Calculated properties

When a (11-20)-oriented film of BiKS2 (about 10 Å thick) is calculated with WC, the IP is 4.22 eV. We ran DFT (LDA) on V_Li (q = 0) (site 1 of 2) in NiFeLi2O4 (space group I-4m2) (32-atom cell) (remark: doubtful) and found that its near-Fermi-level density of states (DOS, window half-width ≈ 0.4 eV) is 0.530 states/eV per atom, its degree of spin polarisation around EF is -42.35 % and its total magnetic moment per cell is 11.76 Bohr magnetons. We ran PBE+D3(BJ) on Al_Zn (site 1 of 3) in Zn3Cd3S5Te (space group P3m1) (1 in 9) and found that its calculated HOMO-LUMO gap is 0.000 eV. We ran DFT-PBE on the (100) surface of monoclinic InGaO3 (space group C2/m) (19.4 Å film) and found that its IP is 6.63 eV. When a (11-20)-oriented NiPtCo surface (space group P3m1) (3.9 Å film) is calculated with DFT-PBEsol, the net spin moment is 1.06 Bohr magnetons per atom. We ran DFT (r2SCAN) on Ge3Sn (space group P2_1/m) and found that its near-Fermi-level density of states (DOS, window half-width ≈ 0.2 eV) is 0.094 states/eV per atom. We ran DFT (r2SCAN) on a neutral Cu vacancy in CuAlCl4 (space group P-42c) (24-atom cell) and found that its average outward movement of the atoms coordinating the defect site is 0.043 Å and its max. displacement of host atoms is 0.091 Å. We ran optB88-vdW on C_N (site 1 of 3) in ZrHf3N4 (space group Pmmm) (25% C) and found that its near-Fermi-level density of states (DOS, window half-width ≈ 0.4 eV) is 0.276 states/eV per atom. We ran DFT-PBEsol on a (10-10)-oriented film of BaCl2 (about 14 Å thick, with I for the outermost Cl) and found that its average distance from each atom to its closest neighbor is 3.088 Å, its out-of-plane distance between the outermost atoms is 13.65 Å and its substituent–host NN distance in the slab is 3.323 Å. When a 2D sheet of CdPbTe2 (space group P6_3mc) (1 layer) is calculated with MS2 (remark: doubtful), the work function is 2.90 eV. When a (111)-oriented cubic Ag2O surface (8.2 Å film) is calculated with revPBE, the IP is 4.99 eV. When rock-salt BiLu is calculated with MACE-MPA-0 (machine-learned potential), the average volume per atom is 29.9 A^3/atom. Experiment gives bulk CdCl2 (R-3m) a band gap of 6.4 eV (single crystal, near-normal-incidence reflectance). We ran DFT (LDA) on a 2D sheet of CdCl2 (space group R-3m) (1 layer) and found that its calculated lowest direct bandgap is 3.710 eV. When IrMnGe2 (space group P6/mmm) is calculated with RPBE, the net spin moment is 0.44 Bohr magnetons per atom. When a (110)-oriented rock-salt RbH surface (12.6 Å film) is calculated with LDA (VWN) (remark: doubtful: it includes the strain energy of another functional's geometry), the specific surface energy is 0.33 J/m^2. We ran DFT (LDA) on a (100)-oriented C54 TiGe2 surface (11.2 Å film) and found that its near-Fermi-level density of states (DOS, window half-width ≈ 0.2 eV) is 0.659 states/eV per atom.